A gallium-on-indium substitution (GaIn) in orthorhombic indium tantalate (InTaO4) [Pnc2, No. 30] (1 out of 4) was studied in DFT-HSE06, where its computed largest energy gap near the Fermi level equals 5.163 eV and its computed E_LUMO − E_HOMO equals 5.163 eV.
A neutral O vacancy (2-fold site) in Al2O3 [Cm] (30-atom cell) was studied in DFT-HSE06, where its computed largest energy gap near the Fermi level equals 4.908 eV and its computed E_LUMO − E_HOMO equals 4.908 eV. Experimentally, undoped Al2O3 (hR10, R-3c) has a band gap of 8.7 eV (ceramic, >99% purity).
Within DFT-HSE06, a neutral missing barium atom (VBa) (next to 2 S, 3 Se and 1 Te) in monoclinic Ba6SSe3Te2 [C2/m, No. 12] (simulation box of 36 atoms) (remark: doubtful: the moment doesn't fit the electron count, so bands are partly filled on this k-mesh) is found to have a computed largest energy gap near the Fermi level of 2.460 eV, a computed E_LUMO − E_HOMO of 0.000 eV, a net spin magnetisation per cell of 1.48 μB and a max. atomic spin moment ms of 0.525 μB.
Within DFT-PBEsol, monoclinic Ga5P2As2Sb [C2, No. 5] is found to have a computed largest energy gap near the Fermi level of 0.780 eV and a computed E_LUMO − E_HOMO of 0.780 eV.
Within DFT-HSE06, Ni substituting for In in TlSe-type InGaTe2 [I4/mcm] (1 in 8) is found to have a computed largest energy gap near the Fermi level of 0.511 eV, a computed E_LUMO − E_HOMO of 0.511 eV, a net spin magnetisation per cell of 1 μB and a max. atomic spin moment ms of 1.011 μB.
rhombohedral Fr3K2AgSb2 [R-3m, No. 166] was studied in PBE0, where its computed largest energy gap near the Fermi level equals 1.913 eV and its computed E_LUMO − E_HOMO equals 1.913 eV.
A chromium-on-copper substitution (CrCu) in chalcopyrite copper aluminum telluride (1 out of 8) was studied in DFT-HSE06, where its computed largest energy gap near the Fermi level equals 1.709 eV, its computed E_LUMO − E_HOMO equals 1.709 eV, its net spin magnetisation per cell equals 5 μB and its max. atomic spin moment ms equals 4.139 μB. Experiment gives undoped CuAlTe2 (I-42d) a band gap of 2.06 eV.
Within DFT-HSE06, a cadmium-on-indium substitution (CdIn) in wurtzite indium(III) antimonide (6.25% Cd-doped) is found to have a computed largest energy gap near the Fermi level of 0.338 eV and a computed E_LUMO − E_HOMO of 0.000 eV. When undoped InSb (cubic, F-43m) is measured, the band gap is 0.18 eV (300 K).
Within B1WC, a neutral carbon-on-silicon antisite defect (CSi) (4-fold site) in tetragonal Si5C3 [I-42m, No. 121] (simulation box of 32 atoms) is found to have a computed largest energy gap near the Fermi level of 1.152 eV and a computed E_LUMO − E_HOMO of 1.152 eV.
Within PBEsol0, rhombohedral BaTiO3 [R3m] is found to have a computed largest energy gap near the Fermi level of 4.648 eV and a computed E_LUMO − E_HOMO of 4.648 eV. Experiment gives BaTiO3 (perovskite, P4mm) a band gap of 3.3 eV (approximate).
triclinic InGa7P2As6 [P1, No. 1] was studied in DFT-PBEsol, where its computed largest energy gap near the Fermi level equals 0.341 eV and its computed E_LUMO − E_HOMO equals 0.341 eV.
Within DFT-PBEsol, a neutral missing strontium atom (VSr) (8-fold site) in triclinic Sr2AlGeAs [P-1, No. 2] (simulation box of 30 atoms) is found to have a computed largest energy gap near the Fermi level of 0.432 eV and a computed E_LUMO − E_HOMO of 0.432 eV.
A neutral Ti vacancy in LaYTiO5 [P1] (32-atom cell) was studied in RS-DDH, where its computed largest energy gap near the Fermi level equals 2.570 eV, its computed E_LUMO − E_HOMO equals 2.570 eV, its net spin magnetisation per cell equals 4 μB and its max. atomic spin moment ms equals 1.171 μB.
orthorhombic TaVO5 [Pnma, No. 62] was studied in TPSSh, where its computed largest energy gap near the Fermi level equals 3.061 eV and its computed E_LUMO − E_HOMO equals 3.061 eV.
A silicon-on-zinc substitution (SiZn) in kesterite CZGS [I-4, No. 82] (1 out of 5) was studied in r2SCAN+rVV10, where its computed largest energy gap near the Fermi level equals 0.494 eV and its computed E_LUMO − E_HOMO equals 0.000 eV. Measurements on undoped Cu2ZnGeS4 (I-4) find a band gap of 2.11 eV (10 K, optical transmission).
Within DFT-HSE06, a bismuth-on-cadmium substitution (BiCd) (site 2 of 3) in tetragonal Cd5SSe4 [I-4m2, No. 119] (1 out of 15) is found to have a computed largest energy gap near the Fermi level of 1.696 eV and a computed E_LUMO − E_HOMO of 0.000 eV.
Within DFT-PBEsol, a neutral missing cadmium atom (VCd) (next to 2 Se and 2 Te) in monoclinic Mg2Cd2Se3Te [Cm, No. 8] (simulation box of 32 atoms) is found to have a computed largest energy gap near the Fermi level of 0.916 eV and a computed E_LUMO − E_HOMO of 0.916 eV.
Within DFT-HSE06, orthorhombic Hf2SnGeO8 [Pmmm, No. 47] is found to have a computed largest energy gap near the Fermi level of 3.414 eV and a computed E_LUMO − E_HOMO of 3.414 eV.
Within DFT-HSE06, a neutral Zn vacancy (next to 3 S and 1 Te) in Zn3S2Te [Imm2] (30-atom cell) (remark: doubtful: the k-mesh, or the interpolation on it, may be too coarse) is found to have a computed largest energy gap near the Fermi level of 2.093 eV and a computed E_LUMO − E_HOMO of 0.000 eV.
A nickel-on-aluminum substitution (NiAl) in rhombohedral perovskite LAO (25% Ni-doped) was studied in DFT-PBEsol (remark: doubtful), where its computed largest energy gap near the Fermi level equals 1.582 eV. In experiments on undoped LaAlO3 (perovskite, R-3c), the band gap is 5.6 eV.
Within DFT-PBEsol, monoclinic Bi4Si6O17Br [Pm, No. 6] is found to have a computed largest energy gap near the Fermi level of 2.927 eV and a computed E_LUMO − E_HOMO of 0.000 eV.
Within DD-PBE0+SOC, Ga substituting for In (site 1 of 2) in MgIn2HfO6 [R3] (1 in 8) is found to have a computed largest energy gap near the Fermi level of 4.975 eV and a computed E_LUMO − E_HOMO of 4.975 eV.
Within rVV10, a tellurium-on-bromine substitution (TeBr) in monoclinic HPbSeBr [C2/m, No. 12] (1 out of 6) is found to have a computed largest energy gap near the Fermi level of 1.231 eV and a computed E_LUMO − E_HOMO of 0.000 eV.
A bromine-on-selenium substitution (BrSe) (site 2 of 6) in monoclinic BiAs3Se6 [P2_1/m, No. 11] (1 out of 24) was studied in DFT-HSE06, where its computed largest energy gap near the Fermi level equals 0.774 eV and its computed E_LUMO − E_HOMO equals 0.000 eV.